[PBE+D3(BJ)] Sb8SeS11 (Pm, no. 6): hole effective mass (harmonic mean over directions) = 1.020 m₀, mixing energy relative to Sb2Se3 and Sb2S3 in the Pnma structure = 1.009 meV/atom
[PBE] IrPdSi2 (Pmn2_1, no. 31), (100) face, 5.3 Å film: near-Fermi-level density of states (DOS, window half-width ≈ 0.4 eV) = 0.388 states/eV per atom
[LDA] Sb4Se3Te3 (Pm), neutral Te vacancy (site 1 of 6), 40-atom cell, from the pure elements (remark: doubtful: it includes the strain energy of another functional's geometry): formation energy E_f = 1.35 eV
[PBE+D3(BJ)] gallium monotelluride (R3m, no. 160), sheet, 1 layer: energy of cleavage = 0.31 J/m^2
[r2SCAN] orthorhombic barium dichloride, (010) face, 4.7 Å film: surface energy σ = 0.21 J/m^2
[MACE-MPA-0 (machine-learned potential)] Al2Ti (Fm-3m, no. 225), (111) face, 14.2 Å film (remark: doubtful: the cells may differ in a second way, such as a distortion that only some of them made, so their differences needn't come from the stated change): surface energy σ = 0.18 J/m^2
[rev-vdW-DF2] 2H-WS2 (P63/mmc), sheet, 1 layer: electron affinity (EA) = 4.01 eV; vs observed: WS2 (R3m): electron affinity = 3.62 eV (film, 1 layer, inverse photoemission with UPS)
[PBEsol] NiCu5 (Cmmm): V/N = 11.1 Å^3/atom